## FrCsSn2I6 in Fm-3m
r2SCAN+rVV10 results
V/N: 46.8 Å^3/atom

## ZnBe<sub>2</sub>Cl<sub>6</sub> in No. 122
DFT (PBE) results
V/N: 24.4 Å^3/atom

## wurtzite-stannite Ag<sub>2</sub>HgSnSe<sub>4</sub>
r2SCAN meta-GGA results
total magnetic moment per atom: 0.00 μB/atom

## Cd<sub>2</sub>GeSe<sub>4</sub> in No. 62
HSEsol results
V/N: 25.2 Å^3/atom

## CrO<sub>2</sub> in No. 12
r2SCAN+U results
maximum local moment m<sub>max</sub>: 1.95 μB
saturation magnetisation μ_0M_s: 0.79 T
magnitude of the spin polarization at the Fermi level: 100 %
energy of the lowest non-ferromagnetic order relative to the ferromagnetic state: 22 meV per magnetic atom
measured: CrO2 (rutile, P42/mnm): saturation magnetisation = 0.647 T (293 K)

## ThPtGe in No. 38
r2SCAN meta-GGA results
V/N: 22.1 Å^3/atom

## Li2BeGeO4 in C2221
HSE06 hybrid DFT results
theoretical E<sub>g</sub> (direct): 6.38 eV

## KCuZnS2 in I-4m2
r2SCAN meta-GGA results
mass density: 3.86 g/cm³
atomisation energy per atom: 3.33 eV per atom
measured: KCuZnS2 (tetragonal, I4/mmm): density = 3.78 g/cm³ (calculated from X-ray cell)

## ScNiP in No. 189
DFT (PBE) results
total magnetic moment per atom: 0.00 μB/atom

## KInI<sub>4</sub> in No. 121
r2SCAN meta-GGA results
V/N: 49.0 Å^3/atom

## La(NH<sub>2</sub>)Te in No. 62
r2SCAN+rVV10 results
theoretical E<sub>gap</sub>: 2.02 eV

## Cu<sub>2</sub>BeSiSe<sub>4</sub> in No. 121
r2SCAN meta-GGA results
ΔH<sub>f</sub>: -0.48 eV per atom

## Ta<sub>4</sub>Mo<sub>5</sub> in No. 164
r2SCAN meta-GGA results
theoretical E<sub>gap</sub>: 0.00 eV

## Na<sub>2</sub>BaSn in No. 186
HSE06 hybrid DFT results
ΔH<sub>f</sub>: -0.39 eV per atom

## MgCrV2O6 in R3
r2SCAN meta-GGA results
V/N: 9.8 Å^3/atom

## CsCu<sub>2</sub>Sb in No. 227
HSEsol results
ΔH<sub>f</sub>: 0.05 eV per atom

## MgAu<sub>2</sub>O<sub>4</sub> in No. 14, no spin
r2SCAN meta-GGA results
V/N: 12.2 Å^3/atom

## BaAgF<sub>4</sub> in No. 36
r2SCAN meta-GGA results
maximum local moment m<sub>max</sub>: 0.43 μB
saturation magnetisation μ_0M_s: 0.00 T
energy of the lowest non-ferromagnetic order relative to the ferromagnetic state: -66 meV per magnetic atom

## Ba2YBiO6 in R-3
DFT (PBE) results
mass density: 6.83 g/cm³
formation energy with respect to competing phases: -77 meV/atom
atomisation energy per atom: 5.34 eV per atom

## Ru7B3 in P63mc, compare: mixture
RPBE results
V<sub>0</sub> (RPBE): 11.70 Å^3/atom
RPBE formation energy: -0.139 eV per atom
measured: volume = 11.37 Å³/atom (diffraction)

## FeIr4Al3 in I41/amd
r2SCAN meta-GGA results
maximum local moment m<sub>max</sub>: 3.43 μB
saturation magnetisation μ_0M_s: 0.50 T
magnitude of the spin polarization at the Fermi level: 66 %
energy of the lowest non-ferromagnetic order relative to the ferromagnetic state: 18 meV per magnetic atom

## TiNbMo in P-3m1
DFT (PBE) results
ΔH<sub>f</sub>: -0.01 eV per atom

## GdMg<sub>3</sub>Hg<sub>4</sub> in No. 229
r2SCAN meta-GGA results
ΔH<sub>f</sub>: -0.30 eV per atom

## Ti<sub>4</sub>TaP<sub>5</sub> in No. 187
r2SCAN meta-GGA results
ΔH<sub>f</sub>: -1.25 eV per atom